First-principles data

DFT-HSE06 run on NbBa2Li3P4 (P-3m1, trigonal) finished: ΔEf = -0.9 eV/atom
rev-vdW-DF2 run on RuTa2H (Immm, orthorhombic) finished: ΔEf = -0.1 eV/atom
DFT-r2SCAN run on CdSbP (P4122) finished: ΔEf = -0.1 eV/atom
r²SCAN+rVV10 run on NbTiTe4 (P2/m, monoclinic) finished: ΔEf = -0.7 eV/atom
DFT-r2SCAN run on jacutingaite-type Pd2HgSe3 finished: ΔEf = -0.4 eV/atom
DFT-r2SCAN run on RhRuTiSc (F-43m, cubic) finished: ΔEf = -0.9 eV/atom
DFT-r2SCAN run on WBaO4-II finished: ΔEf = -2.8 eV/atom; vs expt.: WBaO4 (I41/a): formation enthalpy -402 kcal/mol (298 K)
DFT-r2SCAN run on GaCdAsS (Pmn2_1, orthorhombic) finished: ΔEf = -0.6 eV/atom
r²SCANh run on Mg3SrSiN4 (P4_2/m, tetragonal) finished: ΔEf = -1.2 eV/atom
DFT-r2SCAN run on Mo6AgKS6 (P-6, hexagonal) finished: ΔEf = -0.7 eV/atom
DFT-r2SCAN run on CdLu2O4 (Fd-3m, cubic) finished: ΔEf = -3.1 eV/atom
DFT-r2SCAN run on Hf2GeN4 (Fd-3m, cubic) finished: ΔEf = -1.2 eV/atom
DFT-r2SCAN run on MgSi7C7 (P3m1, trigonal) finished: ΔEf = -0.2 eV/atom
DFT-r2SCAN run on LiAl2NbN4 (P21) finished: ΔEf = -1.3 eV/atom
DFT-r2SCAN run on Pb3Tm5Ge (C2/m, monoclinic) finished: ΔEf = -0.8 eV/atom
DFT-PBEsol run on Mg2La7N8 (P-3m1, trigonal) finished: ΔEf = -1.3 eV/atom
r²SCAN+rVV10 run on TlSbSe2 (C2/c, monoclinic) finished: ΔEf = -0.4 eV/atom
DFT-r2SCAN run on Tl6TeO12 (R-3, rhombohedral) finished: ΔEf = -0.9 eV/atom
DFT-r2SCAN run on Cr3Y2O12 (C222, orthorhombic) finished: ΔEf = -2.4 eV/atom
DFT-r2SCAN run on Co2MnSn (Fm-3m) finished: ΔEf = -0.1 eV/atom; vs expt.: formation enthalpy -62.41 kJ/mol (powder, 298 K, high-temperature direct synthesis calorimetry)
DFT-r2SCAN run on PdSc2Si3 (Pmmn, orthorhombic) finished: ΔEf = -0.8 eV/atom
r²SCAN+rVV10 run on Ag2Ti2VO10P (Pna2_1, orthorhombic) finished: ΔEf = -2.4 eV/atom
DFT-HSE06 run on TaBa2TlO6 (Fm-3m, cubic) finished: ΔEf = -2.5 eV/atom
DFT-r2SCAN run on CuLiSb (F-43m, cubic) finished: ΔEf = -0.4 eV/atom